PET-OMat-S (machine-learned potential) predicts that CuPt-ordered GaAs0.5Sb0.5 (space group R3m) (biaxially strained by -0.75% in the (0001) plane) has a mean atomic volume of 26.6 Å³/atom.
MACE-MPA-0 (machine-learned potential) predicts that CaH12O6Br2 (space group P321) (-0.5% [0001] uniaxial strain) has a mean atomic volume of 11.3 Å³/atom. In experiments on unstrained CaH12O6Br2 (P321), the volume is 11.04 Å³/atom (diffraction).